HSE12s gives the Rh-Pt-Al compound RhPtAl2 (Fm-3m, cubic) a calculated band gap of 0.00 eV.

MACE-MPA-0 (machine-learned potential) gives Ca2Mo2NO5 (P4/mmm, tetragonal) a bulk modulus of 161 GPa.

MACE-MPA-0 (machine-learned potential) predicts that Ti9Mn3CN2 (P-3m1) has a lowest optical phonon at the zone centre (negative if imaginary) of 54.85 cm⁻¹.

rSCAN predicts that Cu4Cd3GeBi4 (P-43m) has a density of states within about 0.4 eV of the Fermi level of 0.339 states/eV per atom.

N12 gives strontium ruthenium oxide (SrRu2O6) (P63/mcm, hexagonal) a shear modulus (Hill average) of 36.16 GPa, a Young's modulus (Hill average) of 96.93 GPa, an elastic constant C11 of 211.8 GPa, an elastic constant C12 of 132.3 GPa, an elastic constant C13 of 55.82 GPa and an elastic constant C33 of 102.9 GPa.

r²SCAN+D3(BJ) predicts that C18H16N2O4 (P-1) (-3% biaxial strain in the (100) plane) has a volume of 9.0 Å³ per atom. In experiments on unstrained C18H16N2O4 (P-1), the volume is 9.92 Å³/atom (293 K, diffraction).

r²SCAN+D3(BJ) predicts that C10Cl4N4S4 (P21/c, monoclinic) has a lowest optical phonon at the zone centre (negative if imaginary) of 26.48 cm⁻¹.

DFT (r2SCAN) gives the Sc-Rh-Cu-Pb compound Sc4RhCu2Pb (R-3m, rhombohedral) (same cell size and shape as Sc4RhCu2Ga) a mean distance to the nearest neighbour of 2.690 Å and a mean distance from the Pb site to its 14 nearest neighbours of 3.067 Å.

MACE-MPA-0 (machine-learned potential) gives barium tantalum oxide (Ba2TaO4) (I4/mmm, tetragonal) (ε = +1.6% along [001], all other strain components zero) an energy relative to the unstrained cell of 1.129 meV/atom and a uniaxial stress, positive in tension of 1.179 GPa.

HSE12 gives brannerite-type zinc metavanadate (C2/m, monoclinic) (uniaxial strain ε = -2% along [001]) a calculated smallest direct gap of 4.067 eV. Experimentally, unstrained ZnV2O6 (C2/m) has a smallest direct gap of 2.6 eV (powder, diffuse reflectance).

r²SCAN+rVV10 gives lutetium cobalt gallium oxide (LuCoGaO4) (Cm, monoclinic) (under 6 GPa pressure) a mean electron effective mass of 0.40 electron masses.

MACE-MPA-0 (machine-learned potential) gives magnesium cadmium zinc sulfide (Mg2CdZnS4) (P3m1, trigonal) a bulk modulus of 56 GPa.

MACE-MPA-0 (machine-learned potential) predicts that FeSi-type ruthenium monosilicide (P213, cubic) (ε_biax = +0.75% in the (111) plane) has a volume of 13.3 Å³ per atom.

hybrid DFT (HSE06) predicts that PbBPO5 (P3121) has a lattice constant a of 6.942 Å, a lattice constant c of 6.885 Å, a density of 5.704 g/cm³, a mean distance to the nearest neighbour of 1.616 Å, a shortest distance from O to its first shell of neighbours of 1.440 Å and a longest distance from O to its first shell of neighbours of 1.577 Å. Experimentally, it has a = 6.91, c = 6.871 Å (X-ray diffraction).

hybrid DFT (HSE06) predicts that Al2S3 (Pna21) has an onset of strong absorption (10 per μm) of 4.181 eV, a reflectance at 589 nm of 18.85 %, a refractive index at 589 nm of 2.535, an extinction coefficient at 589 nm of 0.000, a refractive index at 193 nm of 3.252 and an extinction coefficient at 193 nm of 1.485.

DFT (PBEsol) gives La3GeN2 (I4/mmm, tetragonal) a formation energy of -1.07 eV per atom.